First-principles data

Calculations on Sr2STe (P4/mmm) with r2SCAN meta-GGA (remark: without LO-TO splitting) yield a highest zone-center phonon frequency of 170 cm-1.

With r2SCAN+rVV10, we obtain for Mo3SSe5 (P3m1) (remark: without LO-TO splitting) a highest zone-center phonon frequency of 378 cm-1.

With SOGGA, we obtain for Ruddlesden-Popper Ba2ZrO4 (I4/mmm) (at 12 GPa) (remark: without LO-TO splitting) a highest zone-center phonon frequency of 631 cm-1.

Calculations on orthorhombic Al3CoCuNi (No. 38) with DFT (PBEsol) (remark: without LO-TO splitting) yield a highest zone-center phonon frequency of 392 cm-1.

With r2SCAN meta-GGA, we obtain for CaBa3 (Fm-3m) (remark: without LO-TO splitting) a highest zone-center phonon frequency of 104 cm-1.

Calculations on rhombohedral Al4Pt2Rh (No. 166) with SevenNet-l3i5 (machine-learned potential) (remark: without LO-TO splitting) yield a highest zone-center phonon frequency of 316 cm-1.

With DFT (PBEsol), we obtain for LaAlTe2 (Pm) (-1.2% uniaxial strain along [001]) (remark: without LO-TO splitting) a highest zone-center phonon frequency of 283 cm-1.

With HISS, we obtain for tetragonal GaMoNbSc (No. 99) ((110) plane strained biaxially by +1%) (remark: without LO-TO splitting) a highest zone-center phonon frequency of 286 cm-1.

Calculations on D022 Al3Ta ((100) plane strained biaxially by -1.5%) with r2SCAN meta-GGA (remark: without LO-TO splitting) yield a highest zone-center phonon frequency of 377 cm-1.

Calculations on hexagonal Hf2Sn (No. 194) with HISS (remark: without LO-TO splitting) yield a highest zone-center phonon frequency of 187 cm-1.

With SOGGA, we obtain for Ti2B (R-3m) (remark: without LO-TO splitting) a highest zone-center phonon frequency of 567 cm-1.

With DFT-LDA, we obtain for rhombohedral CCdN2 (No. 166) (shear strain of +2.4% between the [11-20] and [1-100] directions) (remark: without LO-TO splitting) a highest zone-center phonon frequency of 2057 cm-1.

With DFT (PBEsol), we obtain for tetragonal Fe2RuZn3 (No. 123) (constrained to the Fe2RuAl3 lattice) (remark: without LO-TO splitting) a highest zone-center phonon frequency of 280 cm-1.

Calculations on monoclinic GaMgSe2Te2Tl (No. 5) (shear strain of +4.5% between the [001] and [010] directions) with HSE06 hybrid DFT (remark: without LO-TO splitting) yield a highest zone-center phonon frequency of 258 cm-1.

Calculations on SnPbSi2O8 (P2/m) with DFT (PBEsol) (remark: without LO-TO splitting) yield a highest zone-center phonon frequency of 856 cm-1.

Calculations on tetragonal AgMg4Rh (No. 123) (P = 1.5 GPa) with DFT (PBEsol) (remark: without LO-TO splitting) yield a highest zone-center phonon frequency of 346 cm-1.

Calculations on orthorhombic InN4Sc2Y (No. 47) with PET-OMat-S (machine-learned potential) (remark: without LO-TO splitting) yield a highest zone-center phonon frequency of 589 cm-1.

Calculations on CoPd3Si8 (Pm-3m) with HSE06 hybrid DFT (remark: without LO-TO splitting) yield a highest zone-center phonon frequency of 403 cm-1.

With DFT-LDA, we obtain for cubic Br2KRb (No. 225) (constrained to the RbKCl2 lattice) (remark: without LO-TO splitting) a highest zone-center phonon frequency of 140 cm-1.

Calculations on trigonal N5NbTa2V2 (No. 156) with PET-OMAD-S (machine-learned potential) (remark: without LO-TO splitting) yield a highest zone-center phonon frequency of 635 cm-1.

With DFT (PBEsol), we obtain for orthorhombic Al6AsSb5 (No. 25) (remark: without LO-TO splitting) a highest zone-center phonon frequency of 344 cm-1.

Calculations on In3AlP2As2 (P3m1) (-4.5% uniaxial strain along [1-100], other dimensions held) with DFT (PBEsol) (remark: without LO-TO splitting) yield a highest zone-center phonon frequency of 394 cm-1.

Calculations on orthorhombic CoRh2Zn (No. 65) (constrained to the IrRh2Zn lattice) with DFT (PBEsol) (remark: without LO-TO splitting) yield a highest zone-center phonon frequency of 238 cm-1.

Calculations on cubic Ag2ScZn (No. 225) with HSE06 hybrid DFT (remark: without LO-TO splitting) yield a highest zone-center phonon frequency of 218 cm-1.

With DFT (PBEsol), we obtain for rhombohedral O8Sr3Ta2 (No. 166) (remark: without LO-TO splitting) a highest zone-center phonon frequency of 890 cm-1.

With vdW-DF3-opt1, we obtain for hexagonal Cl2FY (No. 194) (constrained to the YFBr2 lattice) (remark: without LO-TO splitting) a highest zone-center phonon frequency of 370 cm-1.

Calculations on tetragonal Au2BaP4 (No. 139) with BEEF-vdW (remark: without LO-TO splitting) yield a highest zone-center phonon frequency of 421 cm-1.

With DFT (PBEsol), we obtain for tetragonal Al2Mn (No. 123) (constrained to the MnGa2 lattice) (remark: without LO-TO splitting) a highest zone-center phonon frequency of 412 cm-1.

With PET-OMAD-S (machine-learned potential), we obtain for cubic AgInZn (No. 216) (remark: without LO-TO splitting) a highest zone-center phonon frequency of 154 cm-1.

In the lab, unstrained AgGaS2 (I-42d) shows a highest zone-centre phonon of 368.3 cm⁻¹ (E(TO) mode). Calculations on chalcopyrite AgGaS2 (I-42d) (+1.5% uniaxial strain along [001]) with PET-MAD-S 1.6 (machine-learned potential) (remark: without LO-TO splitting) yield a highest zone-center phonon frequency of 343 cm-1.

With r2SCAN+D3(BJ), we obtain for tetragonal AsSiTe2Zr2 (No. 115) (remark: without LO-TO splitting) a highest zone-center phonon frequency of 343 cm-1.

Calculations on rhombohedral F6HfHg (No. 148) with DFT (PBEsol) (remark: without LO-TO splitting) yield a highest zone-center phonon frequency of 627 cm-1.